vdW-DF2 gives trigonal Ga3P2Sb (P3m1) (keeping the Ga3P2As lattice) a density of states within about 0.2 eV of the Fermi level of 0.048 states/eV per atom.
optB88-vdW predicts that tetragonal Ag2AlInTe4 (I-4) has a volume of 34 Å³/atom.
r²SCAN gives WTaCSi (Pmm2) a density of 12.40 g/cm³, a mean distance to the nearest neighbour of 2.309 Å, a lattice constant a of 2.860 Å, a lattice constant b of 2.894 Å, a lattice constant c of 6.551 Å and a mean distance from the Ta site to its 2 nearest neighbours of 2.231 Å.
PBEsol gives orthorhombic Al3PSb2 (Imm2) (remark: without LO-TO splitting) a highest zone-center phonon frequency of 410 cm-1.
PBEsol predicts that sulvanite-type Cu3VSe4 has a volume of 21 Å³/atom.
optB88-vdW predicts that tetragonal HfNb2N3 (I4/mmm) has a volume of 11 Å³/atom.
SevenNet-0 (machine-learned potential) predicts that rhombohedral NaInO2 (R-3m) (uniaxially strained by -1.5% along [0001]) has an energy relative to the unstrained cell of 1.181 meV/atom and a uniaxial stress, positive in tension of -1.950 GPa.
PET-OMAD-S (machine-learned potential) gives O3-NaRhO2 (R-3m) a bulk modulus of 124 GPa.
GW (G₀W₀@PBE) gives α-MgH2 (P4_2/mnm) a calculated band gap of 5.7 eV.
PBE gives tetragonal KMgAs (P4/nmm) (remark: doubtful) a hole mass (harmonic mean over directions) of 0.657 m_e.
PBEsol gives diamond-cubic Ge (Fd-3m) a Vickers hardness (empirical estimate) of 7.272 GPa, a longitudinal speed of sound in a polycrystal of 4.998 km/s, a transverse speed of sound in a polycrystal of 3.018 km/s and an elastic Debye temperature of 350.3 K. As measured, it has a Knoop hardness of 800 kgf/mm² (diamond, 298 K), a longitudinal speed of sound of 5.41 km/s, a transverse speed of sound of 3.1 km/s (293 K) and a Debye temperature of 370 K (diamond structure, approximate value).
PBEsol gives tetragonal SiRuGe (P4/nmm) a lowest optical phonon at the zone centre (negative if imaginary) of 116.3 cm⁻¹, a resistivity from phonons at 300 K (in the basal plane) of 37.02 μΩ cm, a resistivity from phonons at 300 K (along c) of 21.71 μΩ cm, an electron-phonon coupling constant λ of 0.305 and an electrons' mean free path at 300 K of 9.483 nm.
PBE+rVV10L gives GaN (uniaxial ε_[0001] = -3%, ε⊥ = 0) an energy relative to the unstrained cell of 12.35 meV/atom and a uniaxial stress, positive in tension of -11.27 GPa.
HSE06@PBE gives rhombohedral GaBAsSb (R3m) (under biaxial strain of +2.4% in the (0001) plane, other dimensions fixed) a calculated band gap of 1.2 eV.
LDA gives rhombohedral MoTiC2 (R-3m) (remark: doubtful: it includes the strain energy of another functional's geometry) a formation energy of -0.5 eV/atom.
PBE gives trigonal YAlN2 (P3m1) (remark: without LO-TO splitting) a highest zone-center phonon frequency of 693 cm-1.
PBEsol gives half-Heusler TiCoSb a lowest optical phonon at the zone centre (negative if imaginary) of 238.3 cm⁻¹, a mean electronic relative permittivity of 19.84, a mean lattice thermal conductivity at 300 K of 24.55 W/(m K), a mean lattice thermal conductivity at 300 K with a single isotope of each element of 25.11 W/(m K), a long-wavelength refractive index (mean over directions) of 4.454 and a birefringence (extraordinary less ordinary index) of 0.000. As measured, TiCoSb (F-43m) has a thermal conductivity of 25 W/(m K) (half-Heusler, 323 K, undoped).
WC gives GaAs ((111) in-plane biaxial strain of -4.5%) a hole mass (harmonic mean over directions) of 0.086 m_e. Measurements on unstrained GaAs (F-43m) find a hole mass of 0.48 m_e (density-of-states).
LDA gives tetragonal KLiTe (P4/nmm) (uniaxially strained by +1% along [001]) a volume of 28 Å³/atom. Experimentally, unstrained KLiTe (P4/nmm) has a volume of 30.12 Å³/atom (diffraction).
WC predicts that CsK2P (Fm-3m) has a formation energy of -0.2 eV/atom.
PBEsol gives cubic MoAl3 (Pm-3m) a lowest optical phonon at the zone centre (negative if imaginary) of 206.3 cm⁻¹.
vdW-DF2 gives tetragonal BaO2 (I4/mmm) (-2.4% biaxial strain in the (001) plane) a lowest optical phonon at the zone centre (negative if imaginary) of 142.5 cm⁻¹.
r²SCAN gives C15 HfZn2 (Fd-3m) ((001) in-plane biaxial strain of +1.6%) a phonon-limited resistivity at 300 K of 60 μΩ cm.
HSEsol predicts that zinc-blende BeTe ((110) in-plane biaxial strain of +1.2%) has a calculated smallest direct gap of 4.258 eV. Experimentally, unstrained BeTe (zinc blende, F-43m) has a smallest direct gap of 4.1 eV (300 K, optical reflection).